Calculated properties

orthorhombic Cl4KSb [No. 36] by r2SCAN+rVV10 -> energy of formation -1.48 eV per atom
orthorhombic O8S2Zr [No. 62], NSP calculation by r2SCAN meta-GGA -> volume 11.8 Å³ per atom [measured: O8S2Zr (Pnma): volume = 11.60 Å³/atom (diffraction)]
tetragonal Ag2Cl4Zn [No. 121] by r2SCAN+rVV10 -> energy of formation -0.94 eV per atom
tetragonal Br4TeW [No. 79] by HSE06 hybrid DFT -> calculated band gap 1.84 eV
orthorhombic Ag2BaTe2 [No. 62] by r2SCAN+rVV10 -> volume 29.7 Å³ per atom
orthorhombic Li3NbO4 [No. 31] by PBE0 -> net moment 0.00 μB per atom
orthorhombic AlS2Tl [No. 62] by r2SCAN+rVV10 -> density 4.97 g/cm³, cohesive energy 4.06 eV/atom
rhombohedral InNi3Se2Sn [No. 166] by r2SCAN meta-GGA -> energy of formation -0.33 eV per atom
triclinic NaO6Rb7Zn2 [No. 2] by HSE06 hybrid DFT -> calculated least direct gap 3.21 eV
cubic LiRuSnZr [No. 216] by isotropic Eliashberg theory in r2SCAN -> superconducting temperature by isotropic Eliashberg theory in r2SCAN 10.4 K
rhombohedral C2Mg3O4Ti5 [No. 160] by r2SCAN meta-GGA (remark: the magnetic order is undecided) -> net moment 0.04 μB per atom
beta-O2Se [No. 26] by optB86b-vdW -> net moment 0.00 μB per atom
BaPaNi2P2 [P-3m1] by r2SCAN meta-GGA -> energy of formation -1.08 eV per atom
Lu3Ir2Si3 [Cmcm] by r2SCAN+rVV10 -> volume 17.7 Å³ per atom
rock-salt FNa by r2SCAN, of the electrons alone, at long wavelengths -> refractive index 1.347, birefringence 0.000 [measured: refractive index = 1.326 (single crystal, at 589 nm, 298 K)]
rhombohedral KNaNb2O6 [No. 146] by GGA-PBEsol -> volume 12.6 Å³ per atom
tetragonal Te2Y [No. 129] by r2SCAN+rVV10 -> width of the hyperbolic range of photon energy 1.20 eV, chroma C* 15, lightness L* 59, redness a* 7, yellowness b* -13, least plasma energy over polarisations 0.25 eV
trigonal K3NaO8S2 [No. 164] by HSE06 hybrid DFT (remark: without LO-TO splitting) -> top optical phonon 1231 cm⁻¹
cubic N3TaTh by r2SCAN+rVV10, averaged at 300 K -> mean hole mass 0.30 mₑ
orthorhombic Cl6PbSn2 [No. 19] by HSE06 hybrid DFT -> calculated least direct gap 4.26 eV
trigonal Cl6LaLiRa [No. 143] by r2SCAN+rVV10 -> net moment 0.00 μB per atom
PrNi2As2 [I4/mmm] by a learned potential, quasi-harmonic to first order, on a structure that the potential relaxed and DFT didn't -> mean linear thermal expansion at 300 K by a learned potential 13.0 10⁻⁶/K, mean linear thermal expansion from 300 to 1000 K by a learned potential 13.5 10⁻⁶/K, mean Grüneisen parameter at 300 K by a learned potential 2.06, thermal pressure coefficient at 300 K by a learned potential 4.92 MPa/K, thermal expansion along a at 300 K by a learned potential 16.6 10⁻⁶/K, thermal expansion along b at 300 K by a learned potential 16.6 10⁻⁶/K
monoclinic S2Si [No. 14] by HSE06 hybrid DFT -> calculated band gap 3.95 eV
monoclinic AgI3 [No. 8] by HSE06 hybrid DFT -> calculated least direct gap 0.75 eV
rhombohedral HNSr [No. 160] by r2SCAN+rVV10 -> energy of formation -0.84 eV per atom
tetragonal As4SrY4 [No. 139] by r2SCAN+rVV10 -> net moment 0.06 μB per atom
hexagonal CaIn2P2 [No. 194] by r2SCAN+rVV10 -> mean electron mass 0.30 electron masses
monoclinic I4In3Tl [No. 6] by DD-RSH-CAM with spin-orbit coupling -> calculated excess of the least direct gap over the band gap by DD-RSH-CAM 0.02 eV
orthorhombic Bi3LaS6 [No. 31] by r2SCAN+rVV10 -> density 6.36 g/cm³, energy above competing phases 17 meV/atom, cohesive energy 4.00 eV/atom
Zr2PTe2 [R-3m] by r2SCAN+rVV10, from the Fermi surface -> mean plasma frequency 3.64 eV
orthorhombic B3O8SiY [No. 19], window: 770 1250 by DFT-LDA (remark: with a line 99% as strong at 966 cm⁻¹) -> strongest infrared line between 770 and 1250 cm⁻¹ 793 cm⁻¹
orthorhombic HfK4Te4 [No. 62] by r2SCAN+rVV10 with independent particles and HSE06's gap, at 589 nm -> birefringence at 589 nm, if that lies below the direct gap 0.021, refractive index at 589 nm, if that lies below the direct gap 2.26